Mn3B4 (space group Immm, #71) by DFT (r2SCAN) => mean atomic volume 8 A^3/atom [expt.: volume 8.24 Å³/atom (diffraction)]
Mg2CdBe2Te5 (space group Cc) by r²SCAN+rVV10 => formation energy from the elements -0.7 eV atom⁻¹
WMo6Be6B8 (space group P63/m, #176) by DFT (r2SCAN) => formation energy from the elements -0.4 eV atom⁻¹
HfTi2O(100) surface (space group Cmmm, #65) by DFT (r2SCAN) => vacuum work function 4.0 eV